Calculations on rhombohedral ordered GaTe0.5Se0.5 (R3m) with r²SCAN yield a calculated band gap Eg of 0.92 eV. In the lab, GaTe0.5Se0.5 (alloy, monoclinic, C2/m) shows a band gap of 1.8 eV (nanostructure, photoluminescence).

Calculations on triclinic Gd8Y4Al17Si3O45N3 (P1) with HSE yield a calculated band gap Eg of 4.12 eV.